Calculated properties

Q: What does PBE+D3(BJ) give for trigonal W₂Mo₂S₃Se₅ (P3m1, trigonal)?
A: The cell volume per atom is 19 Å³ per atom.

Q: What does DFT-r2SCAN give for LaGaO3 (Pm-3m) (at 6 GPa)?
A: The cell volume per atom is 11 Å³ per atom.
Experiment gives LaGaO3 (Pnma) at ambient pressure a volume of 11.74 Å³/atom (diffraction).

Task: estimate the MACE-MPA-0 (machine-learned potential) result for rhombohedral Zn₂Ga₃AlO₈ (R-3m, rhombohedral) (under biaxial strain of -0.75% in the (0001) plane).
Answer: cell volume per atom 10 Å³ per atom

Task: estimate the PET-OMat-S (machine-learned potential) result for tetragonal HfGeO₄ (P4/mmm, tetragonal).
Answer: cell volume per atom 10 Å³ per atom
In the lab, HfGeO4 (I41/a) shows a volume of 10.34 Å³/atom (diffraction).

Task: estimate the AM05 result for rhombohedral AgMg (R-3m, rhombohedral).
Answer: cell volume per atom 18 Å³ per atom
When AgMg (Pm-3m) is measured, the volume is 16.85 Å³/atom (diffraction).

Q: What does r²SCAN+rVV10 give for L11 CoPt (R-3m, rhombohedral) (non-spin-polarized)?
A: The cell volume per atom is 13 Å³ per atom.
When CoPt (P4/mmm) is measured, the volume is 13.34 Å³/atom (diffraction).

Task: estimate the DFT-r2SCAN result for monoclinic MgZrO₃ (Cm, monoclinic) (under biaxial strain of -3.6% in the (001) plane).
Answer: cell volume per atom 12 Å³ per atom

Task: estimate the PBE+D3(BJ) result for monoclinic SnGeSi₂O₈ (C2, monoclinic) (+0.8% [100] uniaxial strain).
Answer: cell volume per atom 14 Å³ per atom

Q: What does optB88-vdW give for tetragonal Sr₂TiSnO₆ (I4/m, tetragonal) (under biaxial strain of -3% in the (100) plane)?
A: The cell volume per atom is 12 Å³ per atom.

Q: What does DFT-PBE give for orthorhombic TiAl (Pnma, orthorhombic)?
A: The cell volume per atom is 16 Å³ per atom.

Q: What does EAM (force field) give for AgCuAu (I4mm) (at 16 GPa)?
A: The cell volume per atom is 14 Å³ per atom.

Task: estimate the DFT-PBE result for Pd3Au3Al2 (R-3m).
Answer: cell volume per atom 17 Å³ per atom

Task: estimate the DFT-PBEsol result for cubic perovskite PbMoO₃ (Pm-3m, cubic).
Answer: cell volume per atom 13 Å³ per atom

Q: What does DFT-PBEsol give for rhombohedral Mn₂ZrTiO₆ (R3, rhombohedral)?
A: The cell volume per atom is 11 Å³ per atom.

Q: What does PET-MAD-S 1.6+D3(BJ) (machine-learned potential) give for wurtzite ZnO (P63mc)?
A: The cell volume per atom is 12 Å³ per atom.
Measurements on it find a volume of 11.90 Å³/atom (293 K, diffraction).

Q: What does DFT-PBEsol give for double perovskite Ba₂ScNbO₆?
A: The cell volume per atom is 14 Å³ per atom.

Q: What does MACE-MPA-0 (machine-learned potential) give for orthorhombic FeCo₃ (Cmmm, orthorhombic) (under biaxial strain of -2.4% in the (001) plane)?
A: The cell volume per atom is 11 Å³ per atom.

Task: estimate the DFT-PBE result for monoclinic Ba₃Cd₂As₄ (C2/m, monoclinic) (under biaxial strain of -0.5% in the (100) plane).
Answer: cell volume per atom 30 Å³ per atom
Measurements on unstrained Ba3Cd2As4 (C2/m) find a volume of 29.56 Å³/atom (296 K, diffraction).

Q: What does DFT-r2SCAN give for La3Pt2 (R-3)?
A: The cell volume per atom is 28 Å³ per atom.

Q: What does DFT-PBEsol give for cubic K₂O (Fm-3m, cubic)?
A: The cell volume per atom is 21 Å³ per atom.
When it is measured, the volume is 22.22 Å³/atom (diffraction).

Task: estimate the PBE+U result for tetragonal CsRbMnHgF₆ (P4/nmm, tetragonal) (remark: doubtful).
Answer: cell volume per atom 18 Å³ per atom

Task: estimate the PET-OMat-S (machine-learned potential) result for cubic NiCu₇ (Fm-3m, cubic) (under biaxial strain of +2% in the (001) plane).
Answer: cell volume per atom 12 Å³ per atom

Q: What does DFT-PBE give for wurtzite ZnTe (P63mc) (+0.5% biaxial strain in the (0001) plane)?
A: The cell volume per atom is 30 Å³ per atom.
Experiment gives unstrained ZnTe (P63mc) a volume of 27.59 Å³/atom (diffraction).

Q: What does SevenNet-l3i5 (machine-learned potential) give for rhombohedral EuPbS₂ (R-3m, rhombohedral) (under biaxial strain of -1.5% in the (0001) plane)?
A: The cell volume per atom is 26 Å³ per atom.